Calculated properties

Task: estimate the DFT (PBEsol) result for GaAl3B2N6 in P3m1.
Answer: a-axis length 2.959 angstrom, unit-cell edge length c 14.47 angstrom, density ρ 3.880 g/cm^3, mean nearest-neighbour distance 1.728 angstrom, minimum distance from Al to its nearest neighbors 1.836 angstrom and largest Al–ligand distance in the first coordination shell 1.894 angstrom

Task: estimate the DFT (PBE) result for InGaSeTe in Ima2.
Answer: a-axis length 6.591 angstrom, unit-cell parameter b 8.442 angstrom, unit-cell edge length c 8.399 angstrom, density ρ 5.559 g/cm^3, mean nearest-neighbour distance 2.727 angstrom and minimum distance from Te to its nearest neighbors 2.680 angstrom

Q: What does DFT (PBE) give for HfSnO4 in P-4m2?
A: The a-axis length is 3.601 angstrom, the unit-cell edge length c is 5.415 angstrom, the density ρ is 8.542 g/cm^3 and the mean nearest-neighbour distance is 2.053 angstrom.

Q: What does GLLB-SC give for BaSi6N8 in Imm2?
A: The directional harmonic mean hole mass ⟨1/m_h*⟩⁻¹ is 2.016 m₀.

Q: What does DFT (PBE) give for Ti7NiSi8 in Pm?
A: The volume is 15 Å³ per atom.

Q: What does DFT (PBEsol) give for Sc2InN3 in Immm?
A: The bulk modulus K is 200 GPa.

Task: estimate the DFT (PBEsol) result for a sheet of ordered GaSe0.75S0.25 (biaxial strain ε_∥ = -0.5%).
Answer: mean nearest-neighbour distance 2.403 angstrom, thickness d from the bottommost to the topmost atom 4.880 angstrom, minimum distance from S to its nearest neighbors 2.357 angstrom and largest S–ligand distance in the first coordination shell 2.357 angstrom

Task: estimate the r2SCAN meta-GGA result for PbZnS2 in P3m1.
Answer: volume 26 Å³ per atom

Task: estimate the PET-MAD-S 1.6 (machine-learned potential) result for PtPdAu2 in P2/m.
Answer: volume 16 Å³ per atom

Task: estimate the GFN1-xTB (tight binding) result for ordered Sn0.2Si0.8 in Cm.
Answer: volume 24 Å³ per atom

Q: What does HSE06 hybrid DFT give for a sheet of aluminium oxychloride (AlOCl)?
A: The CBM depth below vacuum is 1.4 eV.

Q: What does DFT (PBEsol) give for YHfFe4 in F-43m?
A: The electronic density of states near the Fermi level (within about 0.2 eV) is 0.711 states/eV per atom, the spin polarisation near the Fermi level is 15.52 % and the largest atomic spin magnetic moment is 1.801 Bohr magnetons.

Task: estimate the PET-MAD-S 1.6 (machine-learned potential) result for GeBi2Se2Te2 in I-4m2.
Answer: volume 30 Å³ per atom

Q: What does WC+SOC give for ZrTaC2 in P4/mmm?
A: The electronic density of states near the Fermi level (within about 0.2 eV) is 0.289 states/eV per atom and the mean Fermi speed is 7.307 10⁵ m/s.

Q: What does DFT (PBEsol) give for Mn3CuF8 in P2/m?
A: The volume is 12 Å³ per atom.

Q: What does WC give for Mn2SnS4 in Cmmm (+2.4% biaxial strain in the (001) plane, other dimensions held)?
A: The largest atomic spin magnetic moment is 4.329 Bohr magnetons.

Q: What does DFT (PBEsol) give for zinc-blende gallium(III) phosphide?
A: The Hill shear modulus is 53.22 GPa, the polycrystalline Young's modulus (Hill) is 132.0 GPa, the second-order elastic constant C11 is 134.4 GPa, the second-order elastic constant C12 is 59.58 GPa and the second-order elastic constant C44 is 67.40 GPa.
When GaP (F-43m) is measured, the shear modulus is 56.5 GPa, the Young's modulus is 140 GPa, the C11 is 141.2 GPa (cubic ZnS structure), the C12 is 63 GPa (cubic, single crystal, 298 K) and the C44 is 70.47 GPa (zincblende, single crystal, 300 K, n-type, 1-8e16 cm-3).

Task: estimate the r2SCAN+rVV10 result for PbSi3C3Sn in P3m1.
Answer: volume 16 Å³ per atom

Task: estimate the MACE-MPA-0 (machine-learned potential) result for MnFe4Co2 in Fmm2 ((001) in-plane biaxial strain of -0.8%).
Answer: E_strained − E_unstrained 1.686 meV/atom and average of the two in-plane principal stresses (tension taken as positive) -2.958 GPa

Q: What does r2SCAN meta-GGA give for HfGeSi2O8 in P3m1?
A: The volume is 21 Å³ per atom.

Q: What does DFT (PBEsol) give for Sr2HfNbO6 in P4/mmm?
A: The density ρ is 6.744 g/cm^3, the mean nearest-neighbour distance is 2.190 angstrom, the a-axis length is 4.053 angstrom, the unit-cell edge length c is 8.133 angstrom and the ⟨d_NN⟩ (Nb site, 6-fold coordination) is 2.021 angstrom.

Q: What does DFT (PBEsol) give for rock-salt HfC in Fm-3m (+1% biaxial strain in the (001) plane)?
A: The density ρ is 12.75 g/cm^3, the mean nearest-neighbour distance is 2.293 angstrom, the minimum distance from C to its nearest neighbors is 2.293 angstrom, the largest C–ligand distance in the first coordination shell is 2.326 angstrom and the ε_⊥ (normal to the (001) plane) is -0.401 %.
When unstrained HfC (Fm-3m) is measured, the density is 12.7 g/cm³ (ceramic, 298 K).

Task: estimate the r2SCAN meta-GGA result for ordered GaP0.75Sb0.25 in Amm2.
Answer: formation energy from the elements -0.4 eV/atom

Task: estimate the DFT (PBEsol) result for yttrium niobate (YNbO4) in P2/c ((001) in-plane biaxial strain of +0.8%).
Answer: volume 12 Å³ per atom
As measured, unstrained YNbO4 (C2/c) has a volume of 12.36 Å³/atom (diffraction).